First-principles data

* tetragonal palladium platinum silicide PdPtSi2 (P4mm, No. 99), -1% uniaxial strain along [100]: SOGGA atomic volume 14 Å3/atom
* monoclinic titanium hafnium niobium oxide TiHf2NbO8 (Cm, No. 8), +2.4% uniaxial strain along [001]: r²SCAN strain-induced change in total energy 5.634 meV per atom, stress along the uniaxial loading direction (positive for tension) 5.917 GPa
* La3Fe2Ge4 (C2/m), +2.4% shear strain between [100] and [010]: GGA-PBEsol net spin moment 0.1 Bohr magnetons per atom
* Hf6MoCu (Pmmm): HSE heat of formation 0.0 eV/atom
* trigonal sodium zirconium fluoride Na2ZrF6 (P-31m, No. 162): GGA-PBEsol atomic volume 14 Å3/atom [experimental value: Na2ZrF6 (P21/c): volume = 13.34 Å³/atom (diffraction)]
* tetragonal rubidium titanium bromide Rb2TiBr5 (P4/mmm, No. 123): GGA-PBEsol net spin moment 0.1 Bohr magnetons per atom
* trigonal Sn4Si3Ge (P3m1, No. 156), +1.5% biaxial strain in the (0001) plane: HSE relative change in the (0001) interplanar spacing -0.466 %
* tetragonal CO2 (P42/mnm, No. 136): HSE computed min. direct gap 8.953 eV, reciprocal of the direction-averaged inverse hole effective mass 2.929 m₀
* V2GeO6 (C2/m), spins ferromagnetic: WC net spin moment 0.2 Bohr magnetons per atom
* trigonal Pb2Ge3C (P3m1, No. 156), on the lattice of Sn2Ge3C: r²SCAN computed E_gap 0.0 eV
* trigonal Y3As2Bi (P-3m1, No. 164), P3m1 order with 33% unlike pairs: MS-PBEl (remark: doubtful: it includes the strain energy of another functional's geometry) energy difference ΔE with respect to the P-3m1 arrangement having 33% dissimilar-atom pairs -0.443 meV per atom
* tetragonal silver cadmium tin telluride Ag2CdSnTe4 (I-42m, No. 121), +2% uniaxial strain along [001]: GGA-PBEsol strain-induced change in total energy 0.922 meV per atom, stress along the uniaxial loading direction (positive for tension) 0.475 GPa
* cubic Sc-Cu-Cd compound ScCu4Cd (F-43m, No. 216): HSE DOS within ~0.2 eV of EF 0.395 states/eV per atom, Voigt–Reuss–Hill shear modulus 58.69 GPa, VRH-averaged elastic modulus E 148.9 GPa, elastic stiffness constant C11 175.0 GPa, elastic stiffness constant C12 72.99 GPa, elastic stiffness constant C44 64.46 GPa
* RbAlBiH (R3m): PET-OMAD-S (machine-learned potential) frequency of the lowest Γ-point optical mode (negative values denote imaginary frequencies) 59.31 cm⁻¹
* trigonal sodium barium vanadium fluoride NaBaVF6 (P312, No. 149), +0.5% biaxial strain in the (0001) plane: TASK computed E_gap 0.9 eV
* B3AlSb4 (Amm2): GGA-PBEsol θD^el 372.6 K